Benchmark for RbSmS2 (R-3m)

### Lattice constant c
| source | value | notes |
|---|---|---|
| DFT (PBEsol) | 22.5 Å | calculated |
| measured | 22.86 Å | α-NaFeO2 type, X-ray diffraction |
| measured | 22.88 Å | - |

### Lattice constant a
| source | value | notes |
|---|---|---|
| DFT (PBEsol) | 4.136 Å | calculated |
| measured | 4.141 Å | α-NaFeO2 type, X-ray diffraction |

### Volume
| source | value | notes |
|---|---|---|
| DFT (r2SCAN) | 28.66 Å³/atom | calculated |
| DFT (PBEsol) | 27.77 Å³/atom | calculated |
| r²SCAN+rVV10 | 28.17 Å³/atom | calculated |
| MACE-MPA-0 (machine-learned potential) | 29.14 Å³/atom | calculated |
| measured | 28.34 Å³/atom | 293 K, diffraction |